Computed values

1. Ga$_{2}$SeS [P3m1]: HSE06@PBE computed smallest direct gap 1.890 eV
2. MgZnW2O8 [P2]: PBE0 computed smallest direct gap 5.338 eV
3. magnesium lutetium oxide MgLu$_{2}$O$_{4}$ [I4/mmm], external pressure of 3 GPa: HSE06@PBE computed smallest direct gap 5.495 eV
4. low cristobalite (silica): HSE06@PBE computed smallest direct gap 7.640 eV; vs experiment: SiO2 (P42/mnm): optical gap 8.75 eV (single crystal, 290 K, optical absorption threshold)
5. scandium copper gallium oxide ScCu$_{3}$Ga$_{2}$O$_{6}$ [C2/m]: HSE03 computed smallest direct gap 2.642 eV
6. barium titanium tin oxide Ba$_{2}$TiSnO$_{6}$ [P4/mmm], under biaxial strain of +1% in the (001) plane: BLYP computed smallest direct gap 1.060 eV
7. BiCsSeTe [Pmm2]: PBE0 computed smallest direct gap 1.792 eV
8. gallium aluminum phosphide Ga$_{4}$AlP$_{5}$ [Cm]: DFT (r2SCAN) computed smallest direct gap 2.347 eV
9. GeSi$_{2}$N$_{4}$ [Pm], under biaxial strain of +2.4% in the (001) plane: GFN1-xTB (tight binding) computed smallest direct gap 3.778 eV
10. Cd5S2SeTe2 [I-4m2], +2.4% uniaxial strain along [001], other dimensions held: DFT (PBE) computed smallest direct gap 0.280 eV
11. HgZnSSe [P3m1]: GW (G₀W₀@PBE) computed smallest direct gap 0.798 eV
12. Al$_{2}$InSb$_{2}$As [P3m1]: GW (G₀W₀@PBEsol) computed smallest direct gap 0.774 eV
13. mercurous sulfate [P2/c], under biaxial strain of -1% in the (001) plane: rev-vdW-DF2 computed smallest direct gap 2.613 eV
14. BaPbZr2O6 [I4mm], +1.6% biaxial strain in the (001) plane: DFT (PBEsol) computed smallest direct gap 3.208 eV
15. Al$_{3}$PAs$_{2}$ [Imm2]: r2SCAN0 computed smallest direct gap 3.165 eV
16. HfTiO4 [Pmn21]: optB88-vdW computed smallest direct gap 2.058 eV
17. SnGeSi$_{2}$O$_{8}$ [Pm], under biaxial strain of +1.5% in the (001) plane: HSE06@PBE computed smallest direct gap 4.044 eV
18. Si$_{5}$Ge$_{7}$ [Cm], external pressure of 3 GPa: HSE06@PBE computed smallest direct gap 0.782 eV
19. Al$_{2}$SbPO$_{8}$ [P222], fixed Al$_{2}$BiPO$_{8}$ cell: PBE+D3(BJ) computed smallest direct gap 2.600 eV
20. SnS2, sheet: GLLB-SC computed smallest direct gap 3.048 eV
21. lisitsynite (KBSi$_{2}$O$_{6}$): DFT (PBEsol) computed smallest direct gap 5.452 eV
22. beta-AlGaO$_{3}$ [C2/m], under biaxial strain of +2.4% in the (010) plane: revPBE+D3(BJ) computed smallest direct gap 2.909 eV; vs experiment: AlGaO3 (alloy, R-3c): band gap 6.45 eV (film, XPS energy-loss onset)
23. BN [F-43m]: B3LYP computed smallest direct gap 10.97 eV; vs experiment: BN (hexagonal (h-BN), P63/mmc): smallest direct gap 6.4 eV (film, 300 K, photocurrent spectroscopy)
24. potassium hexafluorosilicate [Fm$\bar{3}$m], under biaxial strain of -0.5% in the (111) plane: HSE06@PBE computed smallest direct gap 10.47 eV; vs experiment: unstrained K2SiF6 (Fm-3m): optical gap 9.6 eV (powder, 7.3 K, exciton peak in synchrotron VUV luminescence excitation spectrum)
25. lithium tin nitride Li$_{2}$SnN$_{2}$ [P$\bar{3}$m1], +2.25% [0001]/[1$\bar{1}$00] shear strain: PBE0 computed smallest direct gap 4.144 eV
26. GeSiO$_{4}$ [P2$_{1}$/c], ε_[001] = +0.75%, uniaxial: PBE+D3 computed smallest direct gap 2.943 eV
27. Tl2InCl3 [Cmmm], on the lattice of Tl2InBr3: DFT-LDA computed smallest direct gap 1.566 eV
28. Zn$_{5}$Se$_{2}$Te$_{3}$ [R3m]: DFT (PBEsol) computed smallest direct gap 0.550 eV
29. MgZn5O6 [Cm]: DFT (PBE) computed smallest direct gap 1.058 eV
30. CdZn$_{3}$S$_{2}$SeTe [Cm], under biaxial strain of +1% in the (001) plane: WC computed smallest direct gap 0.345 eV
31. alpha-boron, +3.6% [1$\bar{1}$00]/[0001] shear strain: PBE0@PBE computed smallest direct gap 2.934 eV; vs experiment: B (amorphous): smallest direct gap 1.38 eV (film, from spectral dependence of imaginary permittivity, optical constants)
32. rubidium oxide RbO [Immm]: HSE06@PBE computed smallest direct gap 3.496 eV